Computed values

## ordered PtSe1.5Te0.5 (#156)
r²SCAN+rVV10 results
volume per atom: 21.9 Å³/atom

## Sb4Se3 (#166), uniaxial strain ε = -2% along [1-100]
LDA results
volume per atom: 26.5 Å³/atom

## WRuCu2 (#38)
HSE03+SOC results
volume per atom: 13.3 Å³/atom

## Ti4PN2S (#187)
LDA results
volume per atom: 11.5 Å³/atom

## TaNbAsN (#25)
HSE06 results
volume per atom: 13.9 Å³/atom

## ordered YSi0.75Ge0.25 (#8)
GAM results
volume per atom: 20.9 Å³/atom

## TaCo2B2 (Fmmm)
GGA-PBEsol results
volume per atom: 9.4 Å³/atom

## BaZrO3 (#140), under biaxial strain of -3% in the (001) plane
rVV10 results
volume per atom: 14.7 Å³/atom
observed: unstrained BaZrO3 (Pm-3m): volume 14.73 Å³/atom (diffraction)

## B2 RhGa (Pm-3m)
HSE06 results
volume per atom: 13.5 Å³/atom
observed: volume 13.55 Å³/atom (diffraction)

## YPt2Zn3 (#44)
r²SCAN results
volume per atom: 16.7 Å³/atom

## BaHfAs2 (#166)
r²SCAN results
volume per atom: 26.5 Å³/atom

## MgGa2Se2Te2 (#5)
LDA results
volume per atom: 27.6 Å³/atom

## ordered Ga0.2Al0.8As0.8P0.2 (#119)
r²SCAN results
volume per atom: 22.3 Å³/atom

## Na2LaBiTeS3 (#6)
LDA results
volume per atom: 25.5 Å³/atom

## Ga5N4Sb (#119)
HSE06 results
volume per atom: 14.4 Å³/atom

## HfTaC2 (#123)
GGA-PBEsol results
volume per atom: 11.5 Å³/atom

## CdI2-type SiS2, under biaxial strain of +3% in the (0001) plane
BEEF-vdW results
volume per atom: 20.6 Å³/atom
observed: unstrained SiS2 (I-42d): volume 21.34 Å³/atom (diffraction)

## half-Heusler VRuSb (F-43m)
PET-OMat-S (machine-learned potential) results
volume per atom: 18.4 Å³/atom

## PtCdAgZn (#99)
r²SCAN results
volume per atom: 16.7 Å³/atom

## A15 Ti3Pt
EAM (force field) results
volume per atom: 17.2 Å³/atom
observed: volume 15.91 Å³/atom (diffraction)

## Ti3CuAl2 (Pm)
r²SCAN results
volume per atom: 15.6 Å³/atom

## Ag2ZnPbSe4 (#121), external pressure of 3 GPa
optB88-vdW results
volume per atom: 26.8 Å³/atom

## MoPt2 (#139)
HSE06 results
volume per atom: 15.3 Å³/atom
observed: MoPt2 (Immm): volume 15.06 Å³/atom (diffraction)

## CaLaRu2Sn2 (#99)
r²SCAN+SOC results
volume per atom: 24.5 Å³/atom